DFT results

Formula; Space group; System; Theory; Remark; WF [eV]; observed
β-MoSi2; P6_222, hexagonal; (0001) face, 10.9 Å film; GGA-PBE; -; 4.2; MoSi2 (I4/mmm): work function 4.5 eV
InPbTe2; P4/mmm; (110) surface, 12.6 Å film; GGA-PBE; -; 4.3; -
CoPtSi4; P4/mmm; (101) surface, 6.4 Å film; GGA-PBE; -; 4.9; -
B2 AlNi; Pm-3m, cubic; (110) face, 12.3 Å film; GGA-PBEsol; -; 4.9; work function 4.81 eV (CsCl structure (B2), (110) face, photoemission low-energy cutoff)
trigonal NiCo2Si6; P-3m1, trigonal; (10-10) face, 13.2 Å film; GGA-PBE; -; 4.9; -
orthorhombic NbFeO4; Cmmm, orthorhombic; (010) face, 6.7 Å film; GGA-PBEsol; not the ground state; 6.1; -
monoclinic Ag2Mo3; C2/m, monoclinic; (100) face, 6.8 Å film; r²SCAN; -; 4.4; -
orthorhombic Al2CuAg2; Immm, orthorhombic; (010) face, 5.9 Å film; GGA-PBEsol; -; 4.2; -
FeSi-type RuSi; P213; (001) surface, 7.1 Å film; GGA-PBE; -; 4.7; -
GeSb2Te4; -; neutral Te vacancy (next to 6 Sb) in a sheet, 28-atom cell; r²SCAN; doubtful; 4.4; -
1T-TaS2; -; 2D sheet, 2 layers; r2SCAN+D3(BJ); -; 5.1; TaS2 (P-3m1): work function 5.2 eV
Ga2SeS; -; neutral S-on-Ga antisite defect (S(Ga)) (next to 1 Ga and 3 Se) in a sheet, 36-atom cell; GGA-PBEsol; doubtful; 5.7; -
Rh; -; (110) film, about 8 Å thick, with Cu for the outermost Rh; rev-vdW-DF2; -; 5.0; -
orthorhombic Pt2TiZrSi2; Pmn2_1, orthorhombic; (100) face, 7.7 Å film; GGA-PBE; -; 4.5; -
monoclinic ReMoS4; C2/m, monoclinic; 2D sheet, 1 layer; PBE+D3(BJ); -; 4.5; -
tetragonal Fe2KAs2; I4/mmm, tetragonal; (101) face, 3.6 Å film; revPBE; -; 4.2; -
tetragonal CuSe; P4/nmm, tetragonal; 2D sheet, 1 layer; revPBE+D3(BJ); -; 5.4; -
orthorhombic PdPtGeSi; Pmc2_1, orthorhombic; (010) face, 12.2 Å film; GGA-PBEsol; -; 4.4; -
RuFe2Ni; P4/mmm; (110) surface, 6.3 Å film; GGA-PBEsol; -; 5.1; -
cubic SrSi2; P4_132, cubic; (001) face, 8.2 Å film; AM05; -; 3.2; -
MoPt2-type Ni2V; -; (001) face, 7.5 Å film; GGA-PBE; -; 4.9; -
tetragonal TaSiAs; P4/nmm, tetragonal; (100) face, 7.0 Å film; GGA-PBE; -; 4.5; -
orthorhombic Rb4PCl; Pmn2_1, orthorhombic; (100) face, 5.3 Å film; GGA-PBEsol; -; 1.8; -
monoclinic Ta3Ge5Si; C2, monoclinic; (001) face, 13.5 Å film; GGA-PBE; -; 4.5; -
B1 ZrN; -; (001) face, 9.1 Å film; PW91; -; 1.8; ZrN (Fm-3m): work function 3.9 eV
orthorhombic MnNb2Si6; C222, orthorhombic; (001) face, 19.6 Å film; GGA-PBE; -; 3.8; -
trigonal Pb3SiC2; P3m1, trigonal; 2D sheet, 2 layers; rev-vdW-DF2; doubtful; 4.7; -
tetragonal NbAs; I4_1md, tetragonal; (100) face, 6.9 Å film; GGA-PBEsol; -; 4.6; -
orthorhombic Cu2SrO3; Pmmn, orthorhombic; (100) face, 8.0 Å film; GGA-PBEsol; -; 4.3; -
WPtNi; Imm2; (100) surface, 5.4 Å film; DFT-LDA; -; 5.2; -
orthorhombic AlB2P2As; Imm2, orthorhombic; (010) face, 5.2 Å film; GGA-PBEsol; -; 5.2; -
orthorhombic MoWTe4; Pmn2_1, orthorhombic; 2D sheet, 1 layer; r²SCAN; -; 4.5; -